Simulation summary

K2Ag2TiS4 (P1) by DFT-PBEsol (remark: doubtful: the gap is so narrow that the bands may be inverted) -> effective mass of electrons 6.10 m_0
Ti6Ga2C (No. 225) by DFT-PBEsol -> density of states within about 0.2 eV of the Fermi energy 1.233 states/eV per atom, spin polarization near the Fermi level -23.39 %, largest local spin magnetic moment μ_spin 0.222 Bohr magnetons
wurtzite LiBr (P63mc) by optB88-vdW -> cell volume per atom 26 A^3/atom; vs experimental value: LiBr (Fm-3m): volume 20.81 Å³/atom (diffraction)
C5H3Cl2HgI2P (No. 15) by rVV10 -> formation enthalpy -0.2 eV/atom
Pb3Mg2Se5 (No. 166), (11-20) in-plane biaxial strain of +2%, no out-of-plane cell relaxation by DFT-PBEsol -> strain energy per atom 7.825 meV/atom, average in-plane stress (tensile positive) 2.439 GPa
TiIrCoAl (No. 216) by r2SCAN+rVV10 (remark: doubtful: it includes the strain energy of another functional's geometry) -> formation enthalpy -0.9 eV/atom
CaFeNiSi2 (No. 119) by hybrid DFT (HSE06) -> formation enthalpy -0.3 eV/atom
Hf3PbO (No. 63) by DFT (r2SCAN) -> formation enthalpy -1.1 eV/atom
C4O2S4 (P21/c), at 0.5 GPa by r2SCAN+D3(BJ)-ATM -> cell volume per atom 16 A^3/atom; vs experimental value: C4O2S4 (P21/c) at ambient pressure: volume 17.27 Å³/atom (293 K, diffraction)
PtGe (No. 194), constrained to the NiGe lattice by TASK -> density of states within about 0.2 eV of the Fermi energy 0.234 states/eV per atom
SrPb5Te6 (C2/m) by hybrid DFT (HSE06) -> min. Sr–1NN distance 3.309 Å, first-shell Sr bond distance (max.) 3.317 Å
Y4Sb3S (Pmm2), +0.5% biaxial strain in the (100) plane by DFT-PBEsol -> cell volume per atom 28 A^3/atom